Computed values

Task: estimate the LAK result for K3NaCr2O8 in #164 (biaxial ε∥ = +2%, (10-10) plane).
Answer: direction-averaged hole mass mh (harmonic mean) 3.330 m_0

Q: What does GFN1-xTB (tight binding) give for WMo3S6Se2 in #156 (biaxial ε∥ = +4.5%, (0001) plane) (remark: doubtful: so small a gap may close between the k-points)?
A: The theoretical band gap is 0.02 eV.

Task: estimate the PET-OMAD-S (machine-learned potential) result for NaHZnSiO4 in P212121 (+1.5% biaxial strain in the (100) plane).
Answer: strain energy per atom 2.304 meV per atom and mean in-plane normal stress in the tension-positive convention 2.075 GPa

When YTaO4 (M' monoclinic, P2/c) is measured, a = 5.295, b = 5.46, c = 5.108 Å (300 K, P2/a setting, powder XRD, on the paper's own axes) and the density is 7.55 g/cm³ (lightly doped phosphor).
Q: What does PBEsol give for M'-YTaO4 in P2/c (+2.4% biaxial strain in the (001) plane)?
A: The cell length a is 5.227 Å, the unit cell dimension b is 5.552 Å, the cell length c is 5.205 Å, the density is 7.391 g/cc, the ⟨dNN⟩ is 1.985 Å and the shortest Y nearest-neighbour distance is 2.257 Å.

Q: What does LDA give for InGaSe2 in R3m (at 4 GPa) (remark: without LO-TO splitting)?
A: The highest optical phonon frequency at Γ is 287 cm^-1.

Q: What does PET-OMAD-S (machine-learned potential) give for lutetium monoselenide in #186?
A: The E − E_rocksalt is 319.2 meV per atom.

Task: estimate the MACE-MPA-0 (machine-learned potential) result for NbNiAl2 in #119 (uniaxial strain ∥ [100]: +1%).
Answer: strain energy per atom 0.048 meV per atom and σ_uniaxial (tensile > 0) 0.112 GPa

Q: What does PET-OMAD-S (machine-learned potential) give for Cu2GaScO4 in #164?
A: The atomic volume is 11.7 Å3/atom.

Task: estimate the rSCAN result for an atomically thin sheet of VSSe.
Answer: density of states N(E) averaged over approximately EF ± 0.2 eV 0.355 states/eV per atom, spin polarisation near the Fermi level 35.14 % and maximum spin magnetic moment on a single atom 1.068 μB

Task: estimate the PW91 result for LiAgTaNbO6 in #146.
Answer: CBM effective mass 1.33 m_0

Experimentally, AlP (cubic, F-43m) has a smallest direct gap of 3.6 eV (4.2 K, at Γ point).
Task: estimate the GW (G₀W₀@PBE) result for 2H-aluminum phosphide.
Answer: theoretical minimum direct band gap 3.292 eV

Q: What does SCAN give for MoTaN2 in #187 (remark: doubtful: it includes the strain energy of another functional's geometry)?
A: The formation enthalpy is -0.64 eV per atom.

Task: estimate the WC result for RuCo4Si10 in #12 (at p = 2 GPa).
Answer: density of states N(E) averaged over approximately EF ± 0.4 eV 0.318 states/eV per atom

Q: What does PBE give for Na2LiFeF6 in #164?
A: The total magnetic moment per atom is 0.50 μ_B/atom.

Task: estimate the PBE result for Tl4C3 in R-3m.
Answer: atomic volume 20.6 Å3/atom

Task: estimate the HSE06@PBE result for Mo2S3Se in #31 (biaxial ε∥ = +3%, (010) plane).
Answer: theoretical minimum direct band gap 1.424 eV

Experiment gives unstrained SrSe (Fm-3m) a volume of 30.23 Å³/atom (diffraction).
Q: What does PBEsol give for rock salt strontium selenide in #225 (uniaxial strain ∥ [001]: -1.2%)?
A: The atomic volume is 29.5 Å3/atom.

Q: What does PBE give for GeSiO4 in Cmmm (-0.75% biaxial strain in the (001) plane)?
A: The cell length a is 6.098 Å, the unit cell dimension b is 6.161 Å, the cell length c is 2.821 Å, the density is 5.161 g/cc, the ⟨dNN⟩ is 1.823 Å and the shortest O nearest-neighbour distance is 1.809 Å.

Task: estimate the PBEsol result for ZrHfO4 in #123.
Answer: cell length a 3.574 Å, cell length c 5.054 Å, density 8.585 g/cc, ⟨dNN⟩ 2.186 Å, shortest Zr nearest-neighbour distance 2.192 Å and maximum first-shell Zr–neighbour separation r_max 2.192 Å

Task: estimate the Stillinger-Weber (force field) result for Zn8Se7Te in #160 (uniaxial strain ∥ [0001]: +0.75%).
Answer: atomic volume 23.7 Å3/atom

Q: What does PBEsol give for Co4GeSi in #26 (NM calculation)?
A: The density of states N(E) averaged over approximately EF ± 0.4 eV is 1.081 states/eV per atom and the E − E(FM start) is 5.05 meV per Co atom.

Q: What does rev-vdW-DF2 give for Ti2CrS2Se4 in P3m1?
A: The atomic volume is 20.0 Å3/atom.

Q: What does LDA give for VNbCP in #160?
A: The density of states N(E) averaged over approximately EF ± 0.2 eV is 0.570 states/eV per atom and the average vF is 3.526 10⁵ m/s.

Experiment gives Ir (Fm-3m) a volume of 14.15 Å³/atom (diffraction).
Q: What does r2SCAN give for face-centered cubic iridium?
A: The atomic volume is 14.3 Å3/atom.

Task: estimate the WC result for Mn2SnS4 in #65 (biaxial ε∥ = +2.4%, (001) plane).
Answer: total magnetic moment per atom 0.00 μ_B/atom

Experiment gives In0.25Ga0.75N (alloy, wurtzite, P63mc) a band gap of 2.71 eV (film, spectroscopic ellipsometry).
Q: What does PBE+D3(BJ) give for InGa3N4 in #156 (uniaxial strain ∥ [0001]: -2%)?
A: The theoretical band gap is 0.97 eV.

Task: estimate the PW91 result for an atomically thin sheet of TiSnS4 (+2% equibiaxial in-plane strain).
Answer: E_vac − E_VBM 6.62 eV

Task: estimate the r2SCAN result for NiCuAl2 in #123 (uniaxial strain ∥ [001]: +3%, transverse dimensions constant) (remark: without LO-TO splitting).
Answer: highest optical phonon frequency at Γ 332 cm^-1

Q: What does rigid-ion Morse (force field) give for SnGeSi4O12 in C2 (+1% biaxial strain in the (001) plane)?
A: The strain energy per atom is 0.684 meV per atom and the mean in-plane normal stress in the tension-positive convention is 0.749 GPa.

Q: What does HSE06@PBE give for MoWO6 in #99 (uniaxial strain ∥ [110]: -1.2%) (remark: doubtful: the cells may differ in a second way, such as a distortion that only some of them made, so their differences needn't come from the stated change)?
A: The theoretical minimum direct band gap is 1.369 eV.

Q: What does PBE+U give for CaFe4O7 in #15?
A: The maximum spin magnetic moment on a single atom is 4.210 μB.

Task: estimate the r2SCAN result for NaGe5 in #113 (uniaxial strain ∥ [110]: -1%) (remark: doubtful).
Answer: strain energy per atom 1.066 meV per atom